[r2SCAN+rVV10] Al3B4N7 (Cm), at 6 GPa: lattice parameter a = 7.286 angstrom, cell parameter along the b axis = 5.828 angstrom, c-axis lattice parameter = 7.218 angstrom, ρ = 2.759 g/cc, average nearest-neighbor distance ⟨dNN⟩ = 1.510 angstrom, minimum first-shell coordination distance d_min of N = 1.404 angstrom
[DFT (PBEsol)] ScAl2GaN4 (Cm), at 7.5 GPa: lattice parameter a = 11.49 angstrom, cell parameter along the b axis = 3.192 angstrom, c-axis lattice parameter = 5.574 angstrom, ρ = 4.190 g/cc, average nearest-neighbor distance ⟨dNN⟩ = 1.896 angstrom, mean distance between the aluminum site and the 4 closest atoms = 1.890 angstrom
[DFT (PBEsol)] MgGaAlO4 (Imma), +1.5% biaxial strain in the (001) plane: lattice parameter a = 5.867 angstrom, cell parameter along the b axis = 5.946 angstrom, c-axis lattice parameter = 8.109 angstrom, ρ = 4.344 g/cc, average nearest-neighbor distance ⟨dNN⟩ = 1.943 angstrom, minimum first-shell coordination distance d_min of Al = 1.913 angstrom
[PBE+U] Sb2Ti2V2O11 (C2/m): lattice parameter a = 14.89 angstrom, cell parameter along the b axis = 3.740 angstrom, c-axis lattice parameter = 10.29 angstrom, β angle of the conventional unit cell = 133.3 deg
[DFT (PBEsol)] 2H-silicon carbide, biaxial ε∥ = -2%, (0001) plane: lattice parameter a = 3.016 angstrom, c-axis lattice parameter = 5.072 angstrom, ρ = 3.333 g/cc, average nearest-neighbor distance ⟨dNN⟩ = 1.857 angstrom, minimum first-shell coordination distance d_min of Si = 1.857 angstrom, largest Si–ligand distance in the first coordination shell = 1.891 angstrom; vs expt.: unstrained SiC (2H wurtzite, P63mc): density = 3.2 g/cm³ (single crystal, X-ray density, X-ray diffraction); unstrained SiC (2H, P63mc): a = 3.08 Å (approximate value)
[DFT (PBEsol)] LuRe6Sn6 (P6/mmm), biaxial ε∥ = -2.4%, (0001) plane: lattice parameter a = 5.333 angstrom, c-axis lattice parameter = 9.453 angstrom, ρ = 14.30 g/cc, average nearest-neighbor distance ⟨dNN⟩ = 2.770 angstrom, minimum first-shell coordination distance d_min of Lu = 3.079 angstrom, largest Lu–ligand distance in the first coordination shell = 3.535 angstrom
[DFT (PBEsol)] Cd2HgS3 (I-4m2): lattice parameter a = 4.144 angstrom, c-axis lattice parameter = 17.50 angstrom, ρ = 5.765 g/cc, average nearest-neighbor distance ⟨dNN⟩ = 2.530 angstrom
[rev-vdW-DF2] WMoAs2I2 (P-6m2): lattice parameter a = 3.414 angstrom, c-axis lattice parameter = 12.90 angstrom, ρ = 8.716 g/cc, average nearest-neighbor distance ⟨dNN⟩ = 2.686 angstrom
[DFT (PBEsol)] ScInSi2O7 (C2): lattice parameter a = 6.571 angstrom, cell parameter along the b axis = 8.582 angstrom, c-axis lattice parameter = 4.717 angstrom, ρ = 4.197 g/cc, average nearest-neighbor distance ⟨dNN⟩ = 1.720 angstrom, β angle of the conventional unit cell = 102.7 deg
[DFT (r2SCAN)] MgZnSe2 (Cm), +0.8% biaxial strain in the (100) plane: lattice parameter a = 7.065 angstrom, cell parameter along the b axis = 12.42 angstrom, c-axis lattice parameter = 6.748 angstrom, ρ = 4.168 g/cc, average nearest-neighbor distance ⟨dNN⟩ = 2.490 angstrom, minimum first-shell coordination distance d_min of Zn = 2.455 angstrom
[DFT (PBEsol)] W3MoO12 (P4), biaxial ε∥ = -2%, (001) plane: lattice parameter a = 5.135 angstrom, c-axis lattice parameter = 7.938 angstrom, ρ = 6.659 g/cc, average nearest-neighbor distance ⟨dNN⟩ = 1.820 angstrom, minimum first-shell coordination distance d_min of Mo = 1.729 angstrom, largest Mo–ligand distance in the first coordination shell = 1.886 angstrom
[DFT (PBE)] BaSrHf2O6 (P4/mmm), +2% uniaxial strain along [010]: lattice parameter a = 4.198 angstrom, c-axis lattice parameter = 8.314 angstrom, ρ = 7.686 g/cc, average nearest-neighbor distance ⟨dNN⟩ = 2.249 angstrom, minimum first-shell coordination distance d_min of Hf = 2.050 angstrom, largest Hf–ligand distance in the first coordination shell = 2.107 angstrom
[DFT (PBE)] LiNiAl2 (Fm-3m): lattice parameter a = 5.888 angstrom, ρ = 3.892 g/cc, average nearest-neighbor distance ⟨dNN⟩ = 2.549 angstrom, minimum first-shell coordination distance d_min of Ni = 2.549 angstrom, largest Ni–ligand distance in the first coordination shell = 2.549 angstrom
[DFT (PBEsol)] Cd3MgSe3Te (P3m1), uniaxial [11-20] strain of +0.5%: lattice parameter a = 4.361 angstrom, c-axis lattice parameter = 14.22 angstrom, ρ = 5.128 g/cc, average nearest-neighbor distance ⟨dNN⟩ = 2.637 angstrom, minimum first-shell coordination distance d_min of Te = 2.734 angstrom, largest Te–ligand distance in the first coordination shell = 2.805 angstrom
[DFT (PBEsol)] YLuO3 (P3m1): lattice parameter a = 3.583 angstrom, c-axis lattice parameter = 5.716 angstrom, ρ = 8.148 g/cc, average nearest-neighbor distance ⟨dNN⟩ = 2.223 angstrom, minimum first-shell coordination distance d_min of Y = 2.176 angstrom, largest Y–ligand distance in the first coordination shell = 2.495 angstrom
[DFT (PBE)] YGaAlN3 (Cm), uniaxial [001] strain of +1.5%: lattice parameter a = 5.834 angstrom, cell parameter along the b axis = 10.22 angstrom, c-axis lattice parameter = 5.308 angstrom, ρ = 4.777 g/cc, average nearest-neighbor distance ⟨dNN⟩ = 1.986 angstrom, minimum first-shell coordination distance d_min of N = 1.906 angstrom
[PBE+U] MnFeGe2O6 (C2/c): lattice parameter a = 10.01 angstrom, cell parameter along the b axis = 9.424 angstrom, c-axis lattice parameter = 5.295 angstrom, β angle of the conventional unit cell = 102.2 deg
[DFT (PBE)] Ru11Pt (Pmm2): lattice parameter a = 2.726 angstrom, cell parameter along the b axis = 12.95 angstrom, c-axis lattice parameter = 4.726 angstrom, ρ = 13.01 g/cc, average nearest-neighbor distance ⟨dNN⟩ = 2.644 angstrom
[DFT (r2SCAN)] VCuBr2F (P2/m): lattice parameter a = 4.023 angstrom, cell parameter along the b axis = 3.646 angstrom, c-axis lattice parameter = 7.160 angstrom, ρ = 4.763 g/cc, average nearest-neighbor distance ⟨dNN⟩ = 2.333 angstrom, β angle of the conventional unit cell = 103.2 deg
[DFT (PBEsol)] Ti4V3MoN4 (Pmm2): lattice parameter a = 3.927 angstrom, cell parameter along the b axis = 4.190 angstrom, c-axis lattice parameter = 8.520 angstrom, ρ = 5.880 g/cc, average nearest-neighbor distance ⟨dNN⟩ = 1.978 angstrom, minimum first-shell coordination distance d_min of N = 1.943 angstrom
[PBE+D3(BJ)] TaWMo2Se8 (Cm), uniaxial [010] strain of +1.5%: lattice parameter a = 25.84 angstrom, cell parameter along the b axis = 3.367 angstrom, c-axis lattice parameter = 5.735 angstrom, ρ = 8.111 g/cc, average nearest-neighbor distance ⟨dNN⟩ = 2.541 angstrom, minimum first-shell coordination distance d_min of Ta = 2.566 angstrom
[DFT (PBEsol)] GdZnPO (R-3m), -0.5% uniaxial strain along [1-100]: lattice parameter a = 3.868 angstrom, c-axis lattice parameter = 30.21 angstrom, ρ = 6.840 g/cc, average nearest-neighbor distance ⟨dNN⟩ = 2.319 angstrom, minimum first-shell coordination distance d_min of P = 2.358 angstrom, largest P–ligand distance in the first coordination shell = 2.520 angstrom; vs expt.: unstrained GdZnPO (R-3m): a = 3.918, c = 30.531 Å (single crystal, 300 K, single-crystal X-ray diffraction)
[DFT (r2SCAN)] Co2Al5 (P6_3/mmc), biaxial ε∥ = -1.5%, (0001) plane: lattice parameter a = 7.491 angstrom, c-axis lattice parameter = 7.570 angstrom, ρ = 4.564 g/cc, average nearest-neighbor distance ⟨dNN⟩ = 2.342 angstrom, minimum first-shell coordination distance d_min of Co = 2.302 angstrom, largest Co–ligand distance in the first coordination shell = 2.834 angstrom; vs expt.: unstrained Co2Al5 (D8_11, P63/mmc): a = 7.656, c = 7.593 Å; unstrained Co2Al5 (P63/mmc): density = 4.329 g/cm³ (X-ray)
[DFT (PBE)] HfNb4C2N3 (R-3m): lattice parameter a = 3.166 angstrom, c-axis lattice parameter = 38.74 angstrom, ρ = 9.127 g/cc, average nearest-neighbor distance ⟨dNN⟩ = 2.220 angstrom
[rVV10] stannous oxide (SnO) (Pmn2_1): lattice parameter a = 3.409 angstrom, cell parameter along the b axis = 5.887 angstrom, c-axis lattice parameter = 3.927 angstrom, ρ = 5.676 g/cc, average nearest-neighbor distance ⟨dNN⟩ = 2.167 angstrom, minimum first-shell coordination distance d_min of O = 2.167 angstrom; vs expt.: SnO (tetragonal, P4/nmm): density = 6.446 g/cm³ (273 K)
[r2SCAN+D3(BJ)] SrPbBr4 (P4/nmm), at 8 GPa: lattice parameter a = 5.323 angstrom, c-axis lattice parameter = 10.79 angstrom, ρ = 6.675 g/cc, average nearest-neighbor distance ⟨dNN⟩ = 2.940 angstrom, minimum first-shell coordination distance d_min of Pb = 2.866 angstrom, largest Pb–ligand distance in the first coordination shell = 2.889 angstrom
[PBE+U] SrMnGe3O9 (P-6c2): lattice parameter a = 6.724 angstrom, c-axis lattice parameter = 10.20 angstrom
[DFT (PBE)] IrRh2Al3 (Cmmm): lattice parameter a = 4.254 angstrom, cell parameter along the b axis = 12.76 angstrom, c-axis lattice parameter = 3.004 angstrom, ρ = 9.759 g/cc, average nearest-neighbor distance ⟨dNN⟩ = 2.597 angstrom
[PBE+U] CsRb2CrO3 (P2_13): lattice parameter a = 8.941 angstrom
[DFT (PBE)] NaLiSbNbS6 (R3), +3% uniaxial strain along [0001]: lattice parameter a = 6.358 angstrom, c-axis lattice parameter = 22.41 angstrom, ρ = 2.775 g/cc, average nearest-neighbor distance ⟨dNN⟩ = 2.494 angstrom, minimum first-shell coordination distance d_min of S = 2.361 angstrom, largest S–ligand distance in the first coordination shell = 3.039 angstrom
[DFT (PBEsol)] Ti2Zr3O10 (R-3m), at 2 GPa: lattice parameter a = 3.524 angstrom, c-axis lattice parameter = 42.20 angstrom, ρ = 5.811 g/cc, average nearest-neighbor distance ⟨dNN⟩ = 2.093 angstrom, mean distance between the titanium site and the 8 closest atoms = 2.096 angstrom
[DFT (PBEsol)] TaVSe5 (Pm), at 2 GPa: lattice parameter a = 6.736 angstrom, cell parameter along the b axis = 3.704 angstrom, c-axis lattice parameter = 7.458 angstrom, ρ = 5.962 g/cc, average nearest-neighbor distance ⟨dNN⟩ = 2.389 angstrom, minimum first-shell coordination distance d_min of Se = 2.318 angstrom